First-principles data

DFT (PBEsol) predicts that TiCrC2 (R-3m) has a formation enthalpy of -0.44 eV/atom. DFT (PBE) gives a Vac_As^{×} center (next to 1 Al and 3 Ga) in gallium aluminum arsenide Ga2AlAs3 (P3m1, #156) (calculated in a cell of 24 atoms) (remark: doubtful) a total magnetization of the cell of 0.270 Bohr magnetons and a maximum atom-resolved spin moment of 0.025 Bohr magnetons. PBE+D3 gives PbSiC2 (R3m) a theoretical E_g of 0.55 eV. rSCAN gives a free-standing 2D crystal of ReMoS3Se (Pm, #6) (1 monolayer) a density of electronic states g(E) within roughly 0.2 eV on either side of the Fermi level of 0.459 states/eV per atom. DFT (LDA) gives a (001) slab of PdNi intermetallic (C2/m, #12) (t_film = 4.3 Å) a workfunction of 5.40 eV. PET-OMat-S (machine-learned potential) predicts that a Te_i^{×} center in α-GeTe (Ge-rich environment, 32 atoms per supercell) has a formation energy of 2.65 eV. RPBE gives a (001) slab of pyrite-type Bi2Pt (t_film = 10.1 Å) (remark: doubtful: it includes the strain energy of another functional's geometry) a surface energy σ of 0.50 J m⁻². HSEsol predicts that a Ge_Si center in ZnHgSiS4 (I-4, #82) (1 of 8 replaced) has a theoretical maximum gap around the Fermi energy of 2.680 eV and a theoretical ε(lowest unoccupied) − ε(highest occupied) of 2.680 eV. AM05 predicts that AlIn intermetallic (P4/mmm, #123) has a density of electronic states g(E) within roughly 0.4 eV on either side of the Fermi level of 0.436 states/eV per atom, a maximum zone-centre phonon frequency ω_max of the modelled cell of 198.4 cm^-1, a polarization-averaged intraband plasma energy of 12.01 eV, an intraband plasma energy for polarisation parallel to the basal plane of 11.61 eV, an unscreened plasma frequency along c of 12.78 eV and a ρ_0λ averaged over transport directions of 5.625 10⁻¹⁶ Ω m². PET-OMat-S (machine-learned potential) gives the (110) surface of RuNiSi2 (P4/mmm) (8.2 Å film) a surface energy σ of 0.91 J m⁻². LDA+U gives the (10-10) surface of wurtzite CuCl (P63mc) (9.9 Å film) (remark: doubtful: it includes the strain energy of another functional's geometry) a surface energy σ of 0.37 J m⁻². PBE+D3(BJ) gives a Vac_P^{×} center in P (Cmce, #64) (calculated in a cell of 48 atoms) an average outward displacement of the defect's nearest neighbors of -0.447 Å and a largest displacement magnitude among host-lattice atoms of 0.762 Å. DFT (PBE) predicts that a (11-20) slab of sodium yttrium fluoride NaYF4 (R-3m, #166) (t_film = 7.9 Å) has a surface energy σ of 0.44 J m⁻². DFT (PBEsol) gives a neutral As vacancy (next to 2 Ti and 4 W) in TiWAs2 (Imm2) (under +1% of biaxial strain in the (010) plane ({100} on the underlying tetragonal axes), 36-atom cell) a theoretical ε(lowest unoccupied) − ε(highest occupied) of 0.000 eV. PBE+D3(BJ) gives the cadmium zinc oxide CdZn3O4 (R3m, #160) a theoretical maximum gap around the Fermi energy of 0.219 eV and a theoretical ε(lowest unoccupied) − ε(highest occupied) of 0.219 eV. Experimentally, CdZn3O4 (alloy, P63mc) has a band gap of 2.46 eV (film, near-band-edge luminescence). DFT (PBEsol) predicts that a (110) slab of half-Heusler MnNiSb (t_film = 10.3 Å) has a workfunction of 4.52 eV.